formula  symmetry  system  measured  functional  remark  result
Ta4Nb5  I4/mmm  -  -  hybrid DFT (HSE06)  -  E_form 0.0 eV/atom
Ti6O  P-31c  -2% biaxial strain in the (0001) plane  unstrained Ti6O (P-31c): volume 15.49 Å³/atom (diffraction)  SevenNet-0 (machine-learned potential)  -  V/N 15 Å^3/atom
MnAu4In3  I4/mmm  -  -  DFT-PBEsol  -  E_form -0.1 eV/atom
Sr2BiNbO6  C2/m  -  -  DFT-PBEsol  -  polycrystalline shear wave velocity 2.796 km s⁻¹; Debye temperature derived from elastic moduli 381.8 K
C3H9ClGe  P2_1/m  -  -  PET-OMAD-S+D3(BJ) (machine-learned potential)  -  V/N 10 Å^3/atom
Ti6NiBi2  P-62m  -  -  hybrid DFT (HSE06)  -  near-Fermi-level density of states (DOS, window half-width ≈ 0.2 eV) 0.616 states/eV per atom
Hf2ZrO  Cc  +1% biaxial strain in the (001) plane  -  DFT (r2SCAN)  -  near-Fermi-level density of states (DOS, window half-width ≈ 0.2 eV) 0.310 states/eV per atom; strain energy per atom 3.147 meV atom⁻¹; half-trace of the in-plane stress tensor (compression negative) 2.826 GPa
Hg4STe3  P3m1  -  -  Stillinger-Weber (force field)  -  V/N 31 Å^3/atom
Ru3Ni2  R-3m  -  -  DFT (r2SCAN)  -  magnetic moment 0.3 μ_B/atom
TiMoGe  Pnma  at 7.5 GPa  -  LAK  -  near-Fermi-level density of states (DOS, window half-width ≈ 0.4 eV) 0.452 states/eV per atom
K3BrI2  Imm2  -  -  PET-OMat-S (machine-learned potential)  -  V/N 59 Å^3/atom
CrMnPt4Al2  P4/mmm  on the lattice of CrMnRh4Al2  -  DFT (r2SCAN)  -  magnetic moment 1.0 μ_B/atom
Ir2Pt7  P-31m  -  -  DFT-PBEsol  -  incompressibility 309 GPa
YScInN3  Imm2  -1.5% uniaxial strain along [001]  -  hybrid DFT (HSE06)  -  calculated minimum vertical band gap 2.851 eV
Ag2ZnSiTe4  I-4  -  -  B3LYP  -  calculated bandgap 1.8 eV
UFe3B2  P6/mmm  +1.5% biaxial strain in the (0001) plane  unstrained UFe3B2 (P6/mmm): volume 11.04 Å³/atom (diffraction)  hybrid DFT (HSE06)  -  V/N 10 Å^3/atom
CdGa4Sb4Se  Cm  -  -  r²SCAN+D3(BJ)  -  calculated bandgap 0.4 eV
Ti2WRu3Si3  Amm2  -  -  DFT-PBEsol  -  E_form -0.7 eV/atom
Gd2NBi  P4/nmm  -  -  MS0  -  near-Fermi-level density of states (DOS, window half-width ≈ 0.2 eV) 0.088 states/eV per atom; DOS spin polarization near EF 75.80 %; max. atomic spin moment ms 6.887 μB
PdAu2In  P3m1  -2.25% uniaxial strain along [11-20]  -  rSCAN  -  near-Fermi-level density of states (DOS, window half-width ≈ 0.2 eV) 0.344 states/eV per atom; average vF 7.842 10⁵ m/s
C2H9N4O4Bi  Cc  -  -  optB88-vdW  -  electron effective mass 2.26 m_0
Rb2PuCl6  P-3m1  -  Rb2PuCl6 (P63mc): volume 31.11 Å³/atom (diffraction)  PET-OMat-S (machine-learned potential)  -  V/N 33 Å^3/atom
CdSiP2  I-42d  +1.5% biaxial strain in the (001) plane, other dimensions held  unstrained CdSiP2 (chalcopyrite, I-42d): smallest direct gap 2.75 eV (300 K, electroreflectance)  RS-DDH  -  calculated minimum vertical band gap 1.924 eV
C14H9I  Pnma  at 6 GPa  -  r²SCAN+D4+SOC  doubtful: the result may have an error that comes from the set-up or the analysis  electron effective mass 0.87 m_0